| Crystal | Symmetry | System | Functional | Result | experimental value |
|---|---|---|---|---|---|
| trigonal CaZn<sub>2</sub>O<sub>3</sub> | No. 156 | - | GW (G0W0@PBE) | computed min. direct gap 2.354 eV | - |
| tetragonal ordered Hf<sub>0.5</sub>Zr<sub>0.5</sub>GeO<sub>4</sub> | No. 111 | - | DSH | reflectivity at 589 nm 12.76 %; RI at 589 nm 2.111; 589 nm extinction coefficient 0.000; RI at 193 nm 2.423; 193 nm extinction coefficient 0.312 | - |
| Sr4AuIn3 | Pmm2 | - | r2SCAN | near-Fermi-level density of states (DOS, window half-width ≈ 0.2 eV) 0.651 states/eV per atom; shear modulus (VRH average) 15.82 GPa; VRH-averaged elastic modulus E 40.36 GPa; VRH Poisson's ratio 0.275; longitudinal wave speed c<sub>L</sub> in a polycrystal 3.066 km s⁻¹; transverse acoustic velocity v<sub>T</sub> in polycrystalline form 1.707 km s⁻¹ | - |
| tetragonal Pt<sub>2</sub>B | No. 123 | - | PBEsol+SOC | near-Fermi-level density of states (DOS, window half-width ≈ 0.4 eV) 0.313 states/eV per atom | - |
| ZrIr8 | I4/mmm | - | r2SCAN | near-Fermi-level density of states (DOS, window half-width ≈ 0.2 eV) 1.090 states/eV per atom | - |
| trigonal MgCd<sub>5</sub>SeTe<sub>5</sub> | No. 156 | - | r2SCAN | computed electronic band gap 1.24 eV | - |
| monoclinic Ta<sub>2</sub>Nb<sub>4</sub>As<sub>3</sub>N<sub>3</sub> | No. 8 | - | PET-OMAD-S (machine-learned potential) | lowest zone-center optical phonon frequency (negative if imaginary) 108.1 1/cm | - |
| trigonal Ni<sub>5</sub>Cu<sub>7</sub> | No. 156 | under an applied pressure of 1.5 GPa | SOGGA | magnetization M 0.15 μ_B/atom | - |
| trigonal Fe<sub>7</sub>Co<sub>2</sub> | No. 164 | - | optPBE-vdW | mean atomic volume 11.6 Å3/atom | - |
| tetragonal Ti<sub>3</sub>Ni<sub>5</sub>Al<sub>2</sub> | No. 123 | - | PBEsol | mean atomic volume 12.6 Å3/atom | - |
| monoclinic C<sub>6</sub>H<sub>16</sub>I<sub>2</sub>N<sub>2</sub>Pd | No. 15 | under an applied pressure of 2 GPa | r2SCAN+rVV10 | lattice parameter a 7.618 Å; lattice parameter b 14.33 Å; cell length c 9.932 Å; mass density 3.057 g/cm³; average nearest-neighbor distance ⟨d<sub>NN</sub>⟩ 1.268 Å; smallest first-neighbour distance of palladium 2.117 Å | C6H16I2N2Pd (C2/c): a = 7.927, b = 14.691, c = 10.531 Å (single crystal, 100 K, single-crystal X-ray diffraction, on the paper's own axes) |
| rhombohedral RbNa<sub>2</sub>Au<sub>3</sub>BiAs | No. 160 | - | LDA | mean atomic volume 24.1 Å3/atom | - |